When SiTe2 (space group Ibam) is calculated with r²SCAN+rVV10, the atomic volume is 35 Å^3/atom.
We ran PBE+D3 on BiLuO3 (space group P3m1) and found that its atomic volume is 14 Å^3/atom.
When Fe9CoPd2 (space group P4/mmm) is calculated with PET-OMat-S (machine-learned potential), the atomic volume is 13 Å^3/atom.
When Mg2GeSiO6 (space group R3) (+2% biaxial strain in the (0001) plane) is calculated with SevenNet-0 (machine-learned potential), the atomic volume is 10 Å^3/atom.
When Cd5ZnP2BiAs (space group Amm2) ((001) plane strained biaxially by +3%) is calculated with MACE-MPA-0 (machine-learned potential), the atomic volume is 28 Å^3/atom.
When KLaZr2Se6 (space group P4/mmm) (at 1.5 GPa) is calculated with GGA-PBEsol, the atomic volume is 27 Å^3/atom.
Experimentally, unstrained WN (P-6m2) has a volume of 10.23 Å³/atom (diffraction). We ran GGA-PBE on WN (space group I4/mmm) ((001) plane strained biaxially by +2.4%) and found that its atomic volume is 12 Å^3/atom.
When VWN2 (space group P-6m2) is calculated with GGA-PBE, the atomic volume is 10 Å^3/atom.
When La3Ti2N3O4 (space group I-4m2) (-1% uniaxial strain along [110]) is calculated with MACE-MPA-0 (machine-learned potential), the atomic volume is 13 Å^3/atom.
When Ba2BiTaO6 (space group I4/m) is calculated with CHGNet 0.3.0 (machine-learned potential), the atomic volume is 16 Å^3/atom.
We ran GGA-PBEsol on Ba2HgCuO4 (space group P4/mmm) ((100) plane strained biaxially by +1.6%) and found that its atomic volume is 18 Å^3/atom.
When Nb3WO8 (space group Cmmm) (at 6 GPa) is calculated with r²SCAN, the atomic volume is 11 Å^3/atom.
We ran GFN1-xTB (tight binding) on InGaAlP3 (space group Cm) ((100) plane strained biaxially by -1.6%) and found that its atomic volume is 23 Å^3/atom.
We ran PET-OMat-S (machine-learned potential) on In4AlP4As (space group Imm2) and found that its atomic volume is 26 Å^3/atom.
We ran LDA on MgHg2PAs (space group P3m1) and found that its atomic volume is 21 Å^3/atom.
In experiments on unstrained Pd3P2S8 (P-3m1), the volume is 22.54 Å³/atom (diffraction). When Pd3P2S8 (space group P-3m1) (under uniaxial strain of +1.5% in the [1-100] direction) is calculated with PBE+D3(BJ), the atomic volume is 22 Å^3/atom.